DFT results

With PBEsol, we obtain for Cd5S4Se in Imm2 (-1.2% uniaxial strain along [001]) a lattice parameter along the a axis of 4.182 Å, a b of 20.92 Å, a lattice constant c of 5.808 Å, a D_calc of 5.029 g cm⁻³, a mean nearest-neighbour distance of 2.533 Å and a smallest first-neighbour distance of selenium of 2.616 Å.

Calculations on CsPbBrCl2 perovskite in P4/mmm with PBEsol yield a lattice parameter along the a axis of 5.617 Å, a lattice constant c of 5.902 Å, a D_calc of 4.377 g cm⁻³, a mean nearest-neighbour distance of 3.070 Å, a smallest first-neighbour distance of cesium of 3.972 Å and a longest Cs–neighbour distance in the first coordination sphere of 4.074 Å.

With rev-vdW-DF2, we obtain for GeSb2S4 in R3m (+1.5% biaxial strain in the (0001) plane) a lattice parameter along the a axis of 3.921 Å, a lattice constant c of 37.06 Å, a D_calc of 4.487 g cm⁻³, a mean nearest-neighbour distance of 2.675 Å, a smallest first-neighbour distance of antimony of 2.676 Å and a longest Sb–neighbour distance in the first coordination sphere of 2.927 Å.

Calculations on In2AsSb in P3m1 with r2SCAN yield a lattice parameter along the a axis of 4.468 Å, a lattice constant c of 7.363 Å, a D_calc of 5.562 g cm⁻³ and a mean nearest-neighbour distance of 2.700 Å.

Calculations on Ba3Ti2SnO9 in Cmmm (at 2.5 GPa) with r2SCAN yield a lattice parameter along the a axis of 5.687 Å, a b of 17.06 Å, a lattice constant c of 4.034 Å, a D_calc of 6.537 g cm⁻³, a mean nearest-neighbour distance of 2.147 Å and a smallest first-neighbour distance of barium of 2.766 Å.

Calculations on TiMoSi2 in P2_1/m with PBEsol yield a lattice parameter along the a axis of 4.832 Å, a b of 3.982 Å, a lattice constant c of 5.900 Å, a D_calc of 5.852 g cm⁻³, a mean nearest-neighbour distance of 2.507 Å and a lattice angle β of the conventional cell of 91.34 degrees.

Calculations on ZrTi2FeNi2 in P2_1/m (-1% biaxial strain in the (001) plane) with PBEsol yield a lattice parameter along the a axis of 2.964 Å, a b of 4.061 Å, a lattice constant c of 13.81 Å, a D_calc of 7.210 g cm⁻³, a mean nearest-neighbour distance of 2.491 Å and a smallest first-neighbour distance of iron of 2.511 Å.

Calculations on Mg3Zn3Al4N8 in C2 (-1.5% uniaxial strain along [010]) with r2SCAN yield a lattice parameter along the a axis of 10.82 Å, a b of 6.679 Å, a lattice constant c of 5.547 Å, a D_calc of 4.054 g cm⁻³, a mean nearest-neighbour distance of 1.932 Å and a smallest first-neighbour distance of magnesium of 2.043 Å.

With PBE, we obtain for a free-standing 2D crystal of GeSb2SeTe3 a lattice parameter along the a axis of 4.203 Å, a mean nearest-neighbour distance of 2.937 Å, a distance between the outermost atomic planes of 11.06 Å, a smallest first-neighbour distance of selenium of 2.687 Å and a longest Se–neighbour distance in the first coordination sphere of 2.687 Å.

With LDA, we obtain for PdPtNi2O4 in C2/m (-2.4% biaxial strain in the (100) plane) a lattice parameter along the a axis of 12.08 Å, a b of 2.745 Å, a lattice constant c of 4.783 Å, a D_calc of 10.20 g cm⁻³, a mean nearest-neighbour distance of 1.909 Å and a smallest first-neighbour distance of palladium of 1.975 Å.

With PBE, we obtain for Ga2Al2SiO8 in C2/m (-1.6% biaxial strain in the (001) plane) a lattice parameter along the a axis of 11.94 Å, a b of 2.873 Å, a lattice constant c of 9.310 Å, a D_calc of 4.469 g cm⁻³, a mean nearest-neighbour distance of 1.827 Å and a smallest first-neighbour distance of aluminum of 1.864 Å.

With PBE, we obtain for Cd2ZnS2Se in P3m1 a lattice parameter along the a axis of 4.133 Å, a lattice constant c of 10.26 Å, a D_calc of 4.740 g cm⁻³ and a mean nearest-neighbour distance of 2.513 Å.

With PBE, we obtain for Fe4Co3Ni in P4/mmm (+0.5% uniaxial strain along [110]) a lattice parameter along the a axis of 4.032 Å, a lattice constant c of 5.669 Å, a D_calc of 8.270 g cm⁻³, a mean nearest-neighbour distance of 2.461 Å, a smallest first-neighbour distance of nickel of 2.471 Å and a longest Ni–neighbour distance in the first coordination sphere of 2.471 Å.

Calculations on theta-tantalum nitride in P-6m2 (+0.5% biaxial strain in the (0001) plane) with PBEsol yield a lattice parameter along the a axis of 2.941 Å, a lattice constant c of 2.868 Å, a D_calc of 15.07 g cm⁻³, a mean nearest-neighbour distance of 2.222 Å, a smallest first-neighbour distance of nitrogen of 2.222 Å and a longest N–neighbour distance in the first coordination sphere of 2.222 Å. Experiment gives unstrained TaN (P-6m2) a = 2.94, c = 2.89 Å (single crystal, single-crystal XRD). Experiment gives unstrained TaN (ε, hexagonal B35) a density of 14.3 g/cm³.

With rev-vdW-DF2, we obtain for Ti2S3Se in P3m1 a lattice parameter along the a axis of 3.415 Å, a lattice constant c of 11.54 Å, a D_calc of 3.860 g cm⁻³, a mean nearest-neighbour distance of 2.440 Å, a smallest first-neighbour distance of titanium of 2.399 Å and a longest Ti–neighbour distance in the first coordination sphere of 2.564 Å.

Calculations on paraelectric antimony sulfoiodide (-1.2% uniaxial strain along [010]) with r²SCAN+D3(BJ) yield a lattice parameter along the a axis of 8.660 Å, a b of 4.032 Å, a lattice constant c of 10.30 Å, a D_calc of 5.183 g cm⁻³, a mean nearest-neighbour distance of 2.689 Å and a smallest first-neighbour distance of sulfur of 2.482 Å. Measurements on SbSI (Pnma) find a = 8.533, b = 4.104, c = 10.142 Å (powder, 300 K, synchrotron XRD, on the paper's own axes). Measurements on unstrained SbSI (Pnma) find a density of 5.33 g/cm³ (308 K, X-ray).